Simulation summary

## LiZrCu$_4$ [F$\bar{4}$3m]
r2SCAN results
average DOS within approximately ±0.2 eV of the Fermi level: 0.553 states/eV per atom

## IrGe [P2$_1$3]
HISS results
average volume per atom: 14.1 A^3/atom
observed: IrGe (Pnma): volume = 15.37 Å³/atom (diffraction)

## InAl$_3$N$_3$P [Pm]
optB88-vdW results
remark: doubtful: it includes the strain energy of another functional's geometry
ΔH$_f$: -0.99 eV atom⁻¹

## YNi$_2$Ga [P6$_3$/mmc]
PBEsol+DMFT results
long-time d-shell moment in the paramagnet (maximum over sites): 0.047 μB
largest instantaneous d-shell moment m$_{inst}$: 0.990 μB
mass enhancement m*/m: 1.171

## PbAg2SiS3Se [P1]
rev-vdW-DF2 results
remark: doubtful: it includes the strain energy of another functional's geometry
ΔH$_f$: -0.48 eV atom⁻¹

## Cs$_3$FCl$_2$ [P$\bar{3}$m1]
HSE06 results
calculated energy gap: 6.30 eV

## Mo$_3$Ru$_4$Al [Cmmm]
LAK results
remark: doubtful: it includes the strain energy of another functional's geometry
ΔH$_f$: -0.19 eV atom⁻¹

## AlAuOSe [Cmme]
rev-vdW-DF2 results
average DOS within approximately ±0.2 eV of the Fermi level: 0.168 states/eV per atom

## ZrLiSi [P$\bar{6}$m2]
HISS results
remark: without LO-TO splitting
highest Γ-point phonon frequency: 575 cm⁻¹

## Cd4ZnSSe4 [R3m]
Stillinger-Weber (force field) results
C$_{44}$: 27.95 GPa
ν$_H$: 0.265
longitudinal sound velocity v$_l$ (polycrystalline): 4.274 km/s
aggregate shear-wave velocity V$_S$: 2.417 km/s
Θ$_D$ (elastic): 270.1 K

## ZnHgSSe [Cc]
r2SCAN results
average volume per atom: 24.1 A^3/atom

## Cs2NaIrCl6 [Fm-3m], -0.8% uniaxial strain along [110]
r2SCAN+D3(BJ) results
remark: without LO-TO splitting
highest Γ-point phonon frequency: 334 cm⁻¹